DFT results

Compound	Symmetry	System	Theory	Remark	Result	measured
N₃TaTiW	P6̄	-	GGA-PBEsol	-	V/N 10.6 Å^3/atom	-
Pd6SiGe2	P-6	-	LDA	-	calculated band gap 0.00 eV	-
Hf₅N₆Zr	C2/m	-	r2SCAN+rVV10	-	calculated band gap 0.00 eV	-
Hf2CAs	R-3m	-	PET-OMAD-S (machine-learned potential)	-	elastic stiffness c44 122.6 GPa; Poisson's ratio νH in the Hill approximation 0.253; longitudinal wave velocity of the polycrystalline aggregate 5.049 km/s; isotropic aggregate VS 2.904 km/s; Debye temperature derived from elastic moduli 385.1 K	-
ordered In₀.₅Ga₀.₅S₀.₅Se₀.₅	Cm	-	LDA	doubtful: it includes the strain energy of another functional's geometry	E_f -0.53 eV atom⁻¹	-
ordered Ga₀.₅Al₁.₅O₃	Cm	-1% isotropic strain within the (100) plane	GGA-PBE	-	V/N 9.9 Å^3/atom	-
HgPbS₂	R3m	-	rev-vdW-DF2	-	lattice parameter a 4.088 angstrom; lattice parameter c 22.57 angstrom; D_calc 7.197 g cm⁻³; average distance from each atom to its closest neighbor 2.616 angstrom	-
Co₂NiPt₃	P3̄m1	-	EAM (force field)	without LO-TO splitting	highest optical phonon frequency at Γ 230 cm⁻¹	-
KS₂V	R3m	using the KVSe₂ cell parameters	vdW-DF2	-	N(E) within ~0.2 eV of EF 1.026 states/eV per atom; ⟨vF⟩ 0.906 10⁵ m/s; degree of spin polarisation around EF 100 %; largest atomic spin magnetic moment 2.119 μ_B	-
Mg₃SeTe₂	P3m1	-	PET-OMAD-S (machine-learned potential)	-	V/N 30.8 Å^3/atom	-
ordered Ge₂.₅Si₀.₅N₄	I4̄	(100) in-plane biaxial strain of -4.5%, no out-of-plane cell relaxation	GGA-PBEsol	-	strain-induced change in total energy 63.74 meV per atom; average of the two in-plane principal stresses (tension taken as positive) -21.29 GPa	-
HfS₃	P2₁/m	-	PBE0	-	calculated band gap 2.87 eV	optical gap = 2.8 eV (ZrSe3 type, optical absorption)
wurtzite GaAs	P63mc	-	LDA	-	Debye temperature derived from elastic moduli 340.3 K	GaAs (F-43m): Debye temperature = 362 K (273.2 K, calorimetric)
ordered In₀.₅Ga₀.₅P₀.₅As₀.₅	Pmm2	(001) in-plane biaxial strain of +1.5%, no out-of-plane cell relaxation	LDA	-	lowest zone-center optical phonon frequency (negative if imaginary) 66.33 cm⁻¹	-
ordered Ga₀.₅Al₀.₅P	P3m1	-1% uniaxial deformation along [11̄00]	GGA-PBEsol	-	lattice parameter a 3.826 angstrom; lattice parameter c 6.348 angstrom; D_calc 3.252 g cm⁻³; average distance from each atom to its closest neighbor 2.353 angstrom; smallest first-neighbour distance of gallium 2.353 angstrom; longest Ga bond length in the first coordination shell 2.365 angstrom	-
Te-I	-	-	PBEsol+D3(BJ)	without LO-TO splitting	highest optical phonon frequency at Γ 133 cm⁻¹	highest zone-centre phonon = 141 cm⁻¹ (Raman at room temperature)
Sr2ZrSnO6	P4/mcc	-	HSE06@PBE	-	calculated band gap 5.26 eV	-
ordered W₀.₅Mo₀.₅N	P3m1	-	GGA-PBE	-	V/N 10.2 Å^3/atom	-
La₂MgO₆Ti	P2₁/c	-1.6% uniaxial deformation along [100]	GGA-PBEsol	-	V/N 12.0 Å^3/atom	unstrained La2MgO6Ti (P21/c): volume = 12.10 Å³/atom (diffraction)
ordered Sc₀.₅Ga₀.₅N	P3m1	-	LDA	doubtful: it includes the strain energy of another functional's geometry	E_f -1.29 eV atom⁻¹	-
MgSnO2I2	Pmm2	-	LDA	-	calculated band gap 0.00 eV	-
Bi₂Cd	I4/mmm	using the Bi₂Pd cell parameters	r2SCAN+rVV10	without LO-TO splitting	highest optical phonon frequency at Γ 126 cm⁻¹	-
Br₃K₂	R3̄c	under an applied pressure of 2 GPa	GGA-PBEsol	-	ΔV/V0 -13.60 %	-
Ba₂NbO₆Y	Fm3̄m	+5.4% shear deformation between [110] and [001]	GGA-PBE	-	calculated minimum direct band gap 2.937 eV	unstrained Ba2NbO6Y (Fm-3m): band gap = 3.8 eV (powder, diffuse reflectance)